Simulation summary

orthorhombic BaTiMnAs₂O (Pmmm) by PBEsol => density 6.054 g/cm3, average distance from each atom to its closest neighbor 2.414 Å, mean interatomic distance between titanium and its 2 nearest neighbouring atoms 1.961 Å, mean interatomic distance between manganese and its 2 nearest neighbouring atoms 2.020 Å
orthorhombic Co₃In₂B₂ (Cmmm) by r²SCAN => density 8.545 g/cm3, average distance from each atom to its closest neighbor 2.238 Å, unit-cell parameter a 3.005 Å, cell length b 19.27 Å, lattice constant c 2.873 Å, ⟨d⟩ from the In site to its 14 NNs 2.880 Å
Be3MgS2Se2 (R3m) by r²SCAN => density 3.194 g/cm3, average distance from each atom to its closest neighbor 2.184 Å, unit-cell parameter a 3.661 Å, lattice constant c 36.75 Å, ⟨d⟩ from the Mg site to its 4 NNs 2.469 Å
NaOsF6 (R-3m) by HSE06 => density 4.731 g/cm3, average distance from each atom to its closest neighbor 1.989 Å, unit-cell parameter a 7.388 Å, lattice constant c 7.289 Å
monoclinic Mg₃AsBr₃ (Pm) by r²SCAN => density 2.956 g/cm3, average distance from each atom to its closest neighbor 2.549 Å, unit-cell parameter a 6.892 Å, cell length b 4.333 Å, lattice constant c 7.291 Å, conventional unit cell angle β 90.13 °
AuCu6Ge (P-6m2) by r²SCAN => density 10.61 g/cm3, average distance from each atom to its closest neighbor 2.579 Å, unit-cell parameter a 5.249 Å, lattice constant c 4.270 Å, ⟨d⟩ from the Au site to its 12 NNs 2.637 Å
HgCrF6 (R-3) by r²SCAN => density 5.630 g/cm3, average distance from each atom to its closest neighbor 1.886 Å, unit-cell parameter a 5.125 Å, lattice constant c 14.26 Å, ⟨d⟩ from the Hg site to its 6 NNs 2.305 Å; vs experiment: a = 5.128, c = 14.265 Å (diffraction)
TiMo2SiC2 (P63/mmc) by r²SCAN => density 6.896 g/cm3, average distance from each atom to its closest neighbor 2.215 Å, unit-cell parameter a 3.048 Å, lattice constant c 17.47 Å, ⟨d⟩ from the Si site to its 12 NNs 2.816 Å